DFT results

compound	space group	case	method	remark	result	experiment
gallium monosulfide	-	isolated sheet, two monolayers stacked with a 180° twist, sulfur above gallium	PBE+D3(BJ)	-	a 3.587 angstrom; mean nearest-neighbour distance 2.342 angstrom; out-of-plane distance between the outermost atoms 12.37 angstrom; spacing d between monolayer centers in the bilayer 7.727 angstrom	-
trigonal In2Ga2P2BiSb	No. 156	periodic 1/1 multilayer	PET-MAD-S 1.6 (machine-learned potential)	-	E_f -0.1 eV per atom	-
InBiPBr	-	sheet, two layers, turned 180°, Bi over P	hybrid DFT (HSE06)	doubtful: this k-mesh is coarse for a metal	electron work function 5.3 eV	-
monoclinic W6ReMo	No. 10	periodic 2/2 multilayer	DFT (r2SCAN)	-	mean density of states in a window of roughly ±0.4 eV centred on EF 0.554 states/eV per atom	-
AlBN2	P3m1	-	DFT (PBE)	-	electron band mass 0.50 m_0	-
ordered InSe0.5S0.5	-	isolated sheet	PBE+D3(BJ)	doubtful	valence band maximum below the vacuum level 6.1 eV	-
tetragonal rutile tin(IV) oxide	-	-	DFT (PBEsol)	-	a 4.762 angstrom; lattice constant c 3.206 angstrom; mass density 6.885 g cm⁻³; mean nearest-neighbour distance 2.062 angstrom; average distance between Sn and its 6 nearest neighbours 2.065 angstrom	a = 4.738 Å (rutile (cassiterite), ceramic, X-ray diffraction), density 7 g/cm³ (288 to 298 K)
orthorhombic TaNbCN	No. 51	periodic 1/1 multilayer	PET-OMat-S (machine-learned potential)	-	B0 306 GPa	-
orthorhombic SnSiGe	No. 51	periodic 1/1 multilayer	GFN1-xTB (tight binding)	-	mean atomic volume 26 Å³/atom	-
CaMgCd2Cl8	P21/m	2 + 2 superlattice	SevenNet-0+D3(BJ) (machine-learned potential)	-	B0 20 GPa	-
CdCl2	-	sheet, two layers, parallel, Cl over a deeper Cl	PBEsol+D3	-	valence band maximum below the vacuum level 8.0 eV	-
SiSSe	-	isolated sheet, 2L, parallel orientation, Se eclipsing Se	LDA+SOC	doubtful	valence band maximum below the vacuum level 6.0 eV	-
In3As2P	P3m1	-	DFT (PBE)	doubtful: it includes the strain energy of another functional's geometry	E_f -0.2 eV per atom	-
Zr2SO	P-6m2	-	MACE-MPA-0+D3(BJ) (machine-learned potential)	-	B0 134 GPa	-
trigonal HfSSe	No. 156	-	PET-MAD-S 1.6+D3(BJ) (machine-learned potential)	-	B0 35 GPa	-
HfSnO4	P21/c	-	PW91	doubtful: it includes the strain energy of another functional's geometry	E_f -2.7 eV per atom	-
trigonal Cu2InGaO4	No. 164	periodic 1/1 multilayer	DFT (PBE)	-	mean atomic volume 13 Å³/atom	-
MnS2	-	sheet, two layers, turned 180°, S over Mn	PBE+D3(BJ)	-	net magnetization 1.0 μ_B/atom	-
monoclinic MnCoP4	No. 10	-	SCAN	doubtful: it includes the strain energy of another functional's geometry	E_f -0.5 eV per atom	-
Zr2HfTaGe4	Pmmm	2 + 2 superlattice	PET-MAD-S 1.6 (machine-learned potential)	-	mean atomic volume 18 Å³/atom	-
CdHgO2	P4/nmm	4 + 4 superlattice	DFT (PBEsol)	doubtful	mean density of states in a window of roughly ±0.4 eV centred on EF 0.120 states/eV per atom	-
trigonal Cd2SiGeN4	No. 156	periodic 1/1 multilayer	MS2	doubtful: it includes the strain energy of another functional's geometry	E_f 0.2 eV per atom	-
tetragonal Pb2Sn2TeSSe2	No. 123	periodic 3/3 multilayer	rev-vdW-DF2	-	E_f -0.5 eV per atom	-
tetragonal HfZrPd2Sn2	No. 115	periodic 2/2 multilayer	HSE06@PBE	-	calculated band gap Eg 0.5 eV	-
Cd2SSe	P63mc	-	DFT (PBEsol)	-	electron band mass 0.08 m_0	-
gallium monoselenide	-	isolated sheet, 2L, parallel orientation, Se eclipsing Se	PBE+D3(BJ)	-	a 3.767 angstrom; mean nearest-neighbour distance 2.460 angstrom; out-of-plane distance between the outermost atoms 13.40 angstrom; spacing d between monolayer centers in the bilayer 8.594 angstrom	-
trigonal CsKSn2P2	No. 156	periodic 2/2 multilayer	LAK	-	electron band mass 0.17 m_0	-
MoSSe	-	sheet, two layers, parallel, Se over a hollow	DFT (PBEsol)	doubtful	valence band maximum below the vacuum level 5.9 eV	-
rock-salt strontium monoselenide	No. 225	-	DFT (PBE)	-	a 6.301 angstrom; mass density 4.423 g cm⁻³; mean nearest-neighbour distance 3.151 angstrom; average distance between Se and its 6 nearest neighbours 3.151 angstrom	a = 6.23 Å (cF8), density 4.544 g/cm³
tungsten(IV) sulfide	-	isolated sheet, 2L, parallel orientation, S eclipsing S	DFT (r2SCAN)	-	calculated band gap Eg 1.8 eV	-
GeBiSbSe4	-	isolated sheet, two monolayers stacked with a 180° twist, selenium above bismuth	rSCAN	-	calculated band gap Eg 0.0 eV	-
SbGaSe2S	-	isolated sheet	DFT (LDA)	doubtful	electron affinity (EA) 4.9 eV	-